Calculated properties

Formula; Space group; Method; Volume [Å³ per atom]; expt.
AuKTe2; P4/mbm, tetragonal; HSE06; 35; -
NaO2Cl; C2/c; SevenNet-0 (machine-learned potential); 16; -
EuRhAl4Ge2; P4/mmm; MACE-MPA-0 (machine-learned potential); 19; -
LiInSe2; R-3m; PBEsol; 21; -
Ba2NiRh; R3m, rhombohedral; PBEsol; 33; -
BaGe2IrRu; I-4m2, tetragonal; PBEsol; 20; -
S4TeZr; C2/m, monoclinic; rVV10; 24; -
O2Ti; Pnma, orthorhombic; r2SCAN; 17; O2Ti (P42/mnm): volume = 10.41 Å³/atom (diffraction)
Pd2Si2Zn; C2/m, monoclinic; mBEEF; 16; -
OPb; P2_12_12_1, orthorhombic; r2SCAN+rVV10; 19; OPb (P4/nmm): volume = 19.63 Å³/atom (78 K, diffraction)
Mg3PtAl3Ge2; P-62m; r2SCAN; 18; -
B6MgSc2; P6/mmm, hexagonal; r2SCAN; 10; -
Pt4Si4Zr3; Immm, orthorhombic; SCAN+rVV10; 16; -
Ir4NiPd4; Imm2; r2SCAN; 14; -
FeLa2MgSe6; R-3, rhombohedral; MACE-MPA-0 (machine-learned potential); 24; -
N2TeZr2; P-3m1, trigonal; PET-OMAD-S (machine-learned potential); 16; -
SSn2Te; Pmc2_1, orthorhombic; PBEsol; 28; -
IrRhSn; Pnma; PBEsol; 16; -
BrCrSe; Pmmn, orthorhombic; rVV10; 24; -
Hf2NiSi2; C2/m, monoclinic; SevenNet-0 (machine-learned potential); 16; -
AgBF5; P4/n, tetragonal; r2SCAN; 13; volume = 12.86 Å³/atom (diffraction)
Al3Ir2Mn; P4/mmm, tetragonal; r2SCAN; 14; -
Al8CuRh2; C2/m, monoclinic; PBEsol; 15; -
AsK2PRb4; C2/m, monoclinic; r2SCAN; 40; -